{"formula": "Sn4S5Te3", "sg": "P3m1", "xc": "r²SCAN+D3(BJ)", "volume per atom [Å3/atom]": 26.3}
{"formula": "Ta3O8", "sg": "Pmma", "case": "+0.75% uniaxial strain along [010]", "xc": "r2SCAN", "volume per atom [Å3/atom]": 13.5, "experimental value": "unstrained Ta3O8 (Pmma): volume 13.02 Å³/atom (diffraction)"}
{"formula": "Mg₂ScTiIr₂Zn₂", "sg": "P4̄m2", "xc": "r²SCAN+SOC", "volume per atom [Å3/atom]": 15.8}
{"formula": "CoNi3Al4", "sg": "Pmmm", "case": "+2% biaxial strain in the (100) plane", "xc": "r2SCAN", "volume per atom [Å3/atom]": 11.9}
{"formula": "Pb₂MoO₅", "sg": "I4mm", "xc": "PBEsol", "volume per atom [Å3/atom]": 18.3, "experimental value": "Pb2MoO5 (C2/m): volume 17.19 Å³/atom (293 K, diffraction)"}
{"formula": "La₃YLu₂O₉", "sg": "P3m1", "xc": "r2SCAN", "volume per atom [Å3/atom]": 14.7}
{"formula": "PtPd₆Au", "sg": "P4/mmm", "xc": "r2SCAN", "volume per atom [Å3/atom]": 15.3}
{"formula": "Zn3Ga2Se6", "sg": "R3", "case": "+1% biaxial strain in the (10-10) plane", "xc": "r2SCAN", "volume per atom [Å3/atom]": 24.3}
{"formula": "Co₂Ga₃", "sg": "P3̄m1", "case": "+1% uniaxial strain along [0001]", "xc": "SevenNet-0 (machine-learned potential)", "volume per atom [Å3/atom]": 13.8}
{"formula": "Y₂BiTe", "sg": "Fd3̄m", "xc": "PET-OMat-S (machine-learned potential)", "volume per atom [Å3/atom]": 30.6}
{"formula": "WPb3S4Se4", "sg": "R3m", "xc": "PBEsol", "volume per atom [Å3/atom]": 30.0}
{"formula": "C14 Laves phase URe₂", "xc": "MACE-MPA-0 (machine-learned potential)", "volume per atom [Å3/atom]": 18.1, "experimental value": "volume 18.24 Å³/atom (diffraction)"}
{"formula": "Pb₂HgSSe₂", "sg": "Cmc2₁", "xc": "PBEsol", "volume per atom [Å3/atom]": 27.1}
{"formula": "CsUAuTe3", "sg": "Cmcm", "case": "+1.2% biaxial strain in the (010) plane", "xc": "LDA", "volume per atom [Å3/atom]": 32.8}
{"formula": "Pb₄HgS₃Se₂", "sg": "I4/mmm", "xc": "PBEsol", "volume per atom [Å3/atom]": 26.0}
{"formula": "Na₂LiSbS₄", "sg": "C2", "xc": "MACE-MPA-0 (machine-learned potential)", "volume per atom [Å3/atom]": 25.0}
{"formula": "Ir4ZnGa3", "sg": "R-3m", "xc": "PET-OMat-S (machine-learned potential)", "volume per atom [Å3/atom]": 14.2}
{"formula": "Ba4Co4SiGe3", "sg": "I4mm", "xc": "r2SCAN", "volume per atom [Å3/atom]": 27.0}
{"formula": "PN2F5", "sg": "Immm", "xc": "HSE06+D3", "remark": "doubtful: two programs disagree under rev-vdW-DF2", "volume per atom [Å3/atom]": 14.9}
{"formula": "NbB₄", "sg": "Immm", "xc": "PET-OMat-S (machine-learned potential)", "volume per atom [Å3/atom]": 9.2}
{"formula": "ordered Mo₀.₅W₀.₅Pt₂", "sg": "C2/m", "case": "-0.8% biaxial strain in the (100) plane", "xc": "r2SCAN", "volume per atom [Å3/atom]": 15.0}
{"formula": "In2NP", "sg": "P4/nmm", "case": "at 2 GPa", "xc": "r2SCAN", "volume per atom [Å3/atom]": 17.6}
{"formula": "Hf₃Pt", "sg": "Pm3̄n", "xc": "TPSS", "volume per atom [Å3/atom]": 19.3}
{"formula": "Li₃MgRh₄Zn₄", "sg": "Cm", "xc": "r²SCAN+SOC", "volume per atom [Å3/atom]": 13.4}